compound, space group, system, theory, remark, result, experiment
Hf2Sr3S7, I4/mmm, -, DFT-PBEsol, -, atomic volume 24 Å^3/atom, -
ZnHg4Se2Te3, I-4m2, +0.5% biaxial strain in the (001) plane, DFT-r2SCAN, -, atomic volume 32 Å^3/atom, -
Co4Ti3, I4/mmm, -, DFT-r2SCAN, doubtful: two programs disagree under PBEsol, nearest-neighbor distance averaged over all atoms 2.536 Å; c lattice constant 20.63 Å, -
BiPd8Mg6As, P2/m, -, DFT-PBEsol, -, ΔHf -0.6 eV per atom, -
PtNbTi2, Ama2, -, DFT-r2SCAN, -, mass per unit volume 9.778 g/cm^3; nearest-neighbor distance averaged over all atoms 2.602 Å; a-axis length 5.091 Å; lattice constant b 7.161 Å; c lattice constant 7.150 Å; ⟨d⟩ from the Nb site to its 14 NNs 2.951 Å, -
ScGe2 (scandium digermanide), Cmcm, -, MACE-MPA-0 (machine-learned potential), -, ΔHf -0.6 eV per atom, -
NiLa2O4, Cmce, at 10 GPa, DFT-PBEsol, -, atomic volume 12 Å^3/atom, NiLa2O4 (Cmce) at ambient pressure: volume = 13.44 Å³/atom (diffraction)
Au2Rh3IrLa4, Cm, +1.5% uniaxial strain along [100], vdW-DF-cx, -, mean density of states in a window of roughly ±0.2 eV centred on EF 0.688 states/eV per atom, -